PBE0@PBE gives a sheet of GaIn5Te6 a computed band gap of 2.88 eV.

Measurements on bulk BAs (F-43m) find a band gap of 1.8 eV (approximate value). r²SCAN gives a sheet of hexagonal boron arsenide (BAs) in P6_3/mmc, no. 194 (2-layer stack) a computed band gap of 0.46 eV.

DFT-LDA predicts that a sheet of GaS4Sb3Te2 has a computed band gap of 0.50 eV.

HSE06@PBE gives the (110) surface of zinc-blende SnC in F-43m (3.6 Å film, hydrogen-capped) a computed band gap of 3.87 eV.

HSE06@PBE predicts that the (1 0 0) orthorhombic AlIn2N3 surface in Cmc2_1, no. 36 (5.1 Å thin film) has a computed band gap of 1.26 eV.

PBEsol+D3 predicts that the (11-20) trigonal Hg2SSe surface in P3m1, no. 156 (4.3 Å thin film) has a computed band gap of 1.84 eV.

r²SCAN gives a sheet of trigonal HfSeTe in P3m1, no. 156 (4-layer stack) a computed band gap of 0.00 eV.

As measured, Sb (amorphous) has a band gap of 0.1 eV. SCAN gives rhombohedral antimony a computed band gap of 0.00 eV.

GGA-PBEsol predicts that the (100) surface of Ge5Si in Imm2 (4.0 Å film, hydrogen-capped) has a computed band gap of 1.92 eV.

HSE predicts that KH in Fm-3m has a computed band gap of 4.53 eV.

HSE06@PBE gives the (010) surface of GeSiO4 in Cmmm (9.2 Å film) a computed band gap of 3.94 eV.

GGA-PBE predicts that the (1 0 0) tetragonal Al3PSb2 surface in I-4m2, no. 119 (8.5 Å thin film) has a computed band gap of 0.68 eV.

GGA-PBEsol predicts that cubic AsMnPt in F-43m, no. 216 has a computed band gap of 0.00 eV.

Experimentally, bulk AlFe (Pm-3m) has a band gap of 0 eV (metallic, no gap). GGA-PBEsol gives the (1 1 0) B2 AlFe surface (6.0 Å thin film) a computed band gap of 0.00 eV.

DFT-LDA gives the (1 0 0) tetragonal CuH2 surface in P4_2/mnm, no. 136 (10.4 Å thin film) a computed band gap of 0.00 eV.

HSE06@PBE gives a sheet of CdMgCl4 a computed band gap of 5.52 eV.

Experimentally, Bi4Br3IO4 (alloy, P4/nmm) has a band gap of 1.94 eV (diffuse-reflectance absorption edge). DFT-LDA gives monoclinic Bi4Br3IO4 in Pm, no. 6 a computed band gap of 1.90 eV.

GGA-PBEsol gives monoclinic CrMoO6 in P2_1/m, no. 11 a computed band gap of 1.34 eV.

Measurements on SnS (Pnma) find a band gap of 1.1 eV. GGA-PBEsol gives orthorhombic tin monosulfide (SnS) in Pnma, no. 62 a computed band gap of 0.61 eV.

PBE+D2 predicts that the (010) surface of TiMo in Cmmm (11.7 Å film) has a computed band gap of 0.00 eV.

GGA-PBE predicts that ZrGeSi4N8 in Pm has a computed band gap of 2.59 eV.

HSE gives the (1 0 0) tetragonal LiSbTe2 surface in P-42_1m, no. 113 (3.7 Å thin film) a computed band gap of 0.00 eV.

PW91 gives the (0 0 1) surface plane of cubic silicon disulfide (SiS2) in Pa-3, no. 205 (8.5 Å thin film) (remark: doubtful: the cells may differ in a second way, such as a distortion that only some of them made, so their differences needn't come from the stated change) a computed band gap of 1.38 eV.

revPBE+D3(BJ) gives the (1 0 0) tetragonal Ag3Mg surface in I4/mmm, no. 139 (10.2 Å thin film) a computed band gap of 0.00 eV.

Experiment gives As2S2Se (amorphous) an optical gap of 2.1 eV. PBEsol+D3 predicts that tetragonal As2S2Se in I4_1md, no. 109 (remark: doubtful: it relaxed to a cell whose proportions differ from the given one's by over 8%) has a computed band gap of 1.09 eV.

In experiments on bulk HfS2 (P-3m1), the band gap is 1.9 eV. GLLB-SC gives a sheet of 1T-hafnium disulfide in P-3m1, no. 164 (3-layer stack) a computed band gap of 2.16 eV.

In experiments on bulk ZrO2 (tetragonal, P42/nmc), the band gap is 5.8 eV. GGA-PBEsol predicts that the (100) surface of ZrO2 in P42/nmc (7.2 Å film) has a computed band gap of 3.46 eV.

HSE06@PBE gives the (0 0 1) monoclinic zinc tungstate surface (5.0 Å thin film) a computed band gap of 5.74 eV.

GGA-PBE predicts that the (1 0 0) monoclinic Al4Ti surface in C2/m, no. 12 (10.8 Å thin film) has a computed band gap of 0.00 eV.

When GaInO3 (C2/m) is measured, the band gap is 3.3 eV (β-Ga2O3 type, approximate). GGA-PBE gives monoclinic GaInO3 a computed band gap of 1.42 eV.

When bulk HfSiO4 (amorphous) is measured, the band gap is 6.0 eV. HSE06@PBE predicts that the (110) surface of HfSiO4 in F-43m (11.6 Å film) has a computed band gap of 2.63 eV.

HSE predicts that cubic AgBiLi2 in F-43m, no. 216 has a computed band gap of 0.00 eV.